DFT results

## Heusler TiCo2Si
MS2 results
net magnetic moment μ: 0.50 Bohr magnetons per atom
experiment: saturation moment per atom 0.4725 μB (polycrystal, 2 K, SQUID-VSM saturation magnetization)

## Mg10GdY in C2/m
HSE06 results
net magnetic moment μ: 0.62 Bohr magnetons per atom